crystal	space group	case	theory	result	measured
GeSSb2Te3	-	two-dimensional (2D) nanosheet, uniaxial strain of +3% in the sheet plane, transverse to the shortest primitive vector	HSE03	theoretical band gap 0.43 eV	-
Li9Ge4	P63/mmc	+1.2% uniaxial strain along [0001]	PET-MAD-S 1.6 (machine-learned potential)	average volume per atom 15.7 Å³/atom	unstrained Li9Ge4 (Cmcm): volume 16.61 Å³/atom (diffraction)
Co2Ni2GeSi3	Pm	+0.8% biaxial strain in the (001) plane	DFT (PBEsol)	theoretical band gap 0.00 eV	-
spinel CoFe2O4	Fd-3m, cubic	-	r2SCAN meta-GGA	average volume per atom 10.8 Å³/atom	-
cubic S2Ti	Fd-3m, cubic	-	PBE+D3(BJ)	bulk modulus 56 GPa	S2Ti (P-3m1): bulk modulus 45.9 GPa (by x-ray diffraction under pressure)
cubic K2MgO4Pb	F-43m, cubic	-	DFT (PBE)	conduction-band effective mass 0.35 mₑ	-
orthorhombic VW3	Cmmm, orthorhombic	-	DFT (PBEsol)	average volume per atom 15.0 Å³/atom	-
trigonal Li2O4SiSr	P3121, trigonal	under 5 GPa pressure	HSE06@PBE	theoretical band gap 6.68 eV	-
3R-MoSSe	R3m	-	PBE+D3(BJ)	average volume per atom 18.3 Å³/atom	-
WVO4	Cmmm	-1% biaxial strain in the (001) plane	DFT-LDA	longest V bond length in the first coordination shell 1.913 Å; strain perpendicular to the (001) plane 0.877 %	-
rhombohedral CSiTaV	R3m, rhombohedral	(0001) biaxial strain, ε = +0.75%	MACE-MPA-0 (machine-learned potential)	ΔE vs. the undeformed cell 1.147 meV atom⁻¹; mean in-plane stress σ∥ (positive = tensile) 1.850 GPa	-
Pt7Sb	Fm-3m	-	DFT (PBEsol)	formation energy per atom -0.10 eV atom⁻¹	-